Cu2K2GeS4 (space group P2/c), substitutional calcium on the potassium site (site 2 of 2), 1 out of 8 / DFT (r2SCAN) / cell parameter a 7.089 Å / b 5.292 Å / length of lattice vector c 11.15 Å / average distance from the impurity site to the 18 nearest atoms 3.538 Å / per-atom volume change ΔV/V_0 -1.217 %
Cu4Co, (0001) thin film, film thickness ~10 Å, {111}-oriented with respect to the parent cubic axes / DFT-PBEsol / cell parameter a 2.495 Å / average nearest-neighbor distance ⟨d_NN⟩ 2.495 Å / thickness between the outermost atoms 8.205 Å
Zr5N2 (space group P-1), Hf substituting for Zr (site 2 of 3), 1 in 20 / DFT (r2SCAN) / cell parameter a 5.520 Å / b 6.240 Å / length of lattice vector c 7.754 Å / average distance from the impurity site to the 2 nearest atoms 2.226 Å / per-atom volume change ΔV/V_0 -0.223 %
W3P (space group I-42m), substitutional selenium on the phosphorus site, 12.5% Se-doped / DFT (r2SCAN) / cell parameter a 9.847 Å / length of lattice vector c 4.842 Å / average distance from the impurity site to the 8 nearest atoms 2.544 Å / per-atom volume change ΔV/V_0 0.887 %
V3B2 (space group P4/mbm), Ag substituting for V (6-fold site), 1 in 18 / DFT (r2SCAN) / cell parameter a 5.717 Å / length of lattice vector c 3.043 Å / average distance from the impurity site to the 6 nearest atoms 2.369 Å / per-atom volume change ΔV/V_0 1.800 %
CaCuSb (space group P63/mmc) / DFT (r2SCAN) / cell parameter a 4.438 Å / length of lattice vector c 8.254 Å [experiment: a = 4.44, c = 8.14 Å (single crystal, single-crystal X-ray photographs)]
Si8CGe7 (space group Pm) / DFT (r2SCAN) / cell parameter a 6.626 Å / b 3.826 Å / length of lattice vector c 12.67 Å
monoclinic fergusonite lutetium niobate, substitutional arsenic on the oxygen site (4-fold site), 1 out of 16 / hybrid DFT (HSE06) / cell parameter a 7.408 Å / b 11.52 Å / length of lattice vector c 5.158 Å / mean separation between the doped site and its nearest neighbour (NN) 2.528 Å / per-atom volume change ΔV/V_0 11.21 %
Ga3MgCa (space group I-4m2) / DFT (r2SCAN) / cell parameter a 4.257 Å / length of lattice vector c 11.38 Å / crystallographic density D_x 4.407 g/cm3 / average nearest-neighbor distance ⟨d_NN⟩ 2.703 Å / shortest interatomic contact 2.459 Å
CuZn2AlTe4 (space group I-42m), In substituting for Al, 1 in 5 / hybrid DFT (HSE06) / cell parameter a 6.125 Å / length of lattice vector c 12.21 Å / average distance from the impurity site to the 4 nearest atoms 2.789 Å / per-atom volume change ΔV/V_0 1.022 %
SiSn (space group C2), substitutional antimony on the tin site (site 3 of 5), 1 out of 15 / DFT (r2SCAN) / cell parameter a 6.030 Å / b 29.96 Å / length of lattice vector c 4.253 Å / average distance from the impurity site to the 4 nearest atoms 2.733 Å / per-atom volume change ΔV/V_0 0.300 %
Ruddlesden-Popper ZrBa2O4 (space group I4/mmm), substitutional scandium on the zirconium site, 1 out of 5 / DFT (r2SCAN) / cell parameter a 4.192 Å / length of lattice vector c 13.44 Å / average distance from the impurity site to the 6 nearest atoms 2.114 Å / per-atom volume change ΔV/V_0 -0.462 %
Rh4Cr3 (space group C2/m), substitutional manganese on the chromium site (next to 5 Cr and 7 Rh), 8.33% Mn-doped / DFT-PBEsol (remark: doubtful) / cell parameter a 8.327 Å / b 3.660 Å / length of lattice vector c 5.870 Å / average distance from the impurity site to the 12 nearest atoms 2.600 Å / per-atom volume change ΔV/V_0 0.139 %
Y8Ge5S (space group I-4) / DFT (r2SCAN) / cell parameter a 8.739 Å / length of lattice vector c 8.852 Å
Pb4SeTe3 (space group Cmmm) / DFT (r2SCAN) / cell parameter a 9.119 Å / b 12.90 Å / length of lattice vector c 4.561 Å / crystallographic density D_x 7.991 g/cm3 / average nearest-neighbor distance ⟨d_NN⟩ 3.188 Å / average distance from Te to its 6 nearest neighbors 3.249 Å
HfSc2Ca3As6 (space group C2/m) / DFT (r2SCAN) / cell parameter a 6.880 Å / b 11.92 Å / length of lattice vector c 7.151 Å / crystallographic density D_x 5.011 g/cm3 / average nearest-neighbor distance ⟨d_NN⟩ 2.786 Å / lattice parameter β (conventional cell) 108.7 °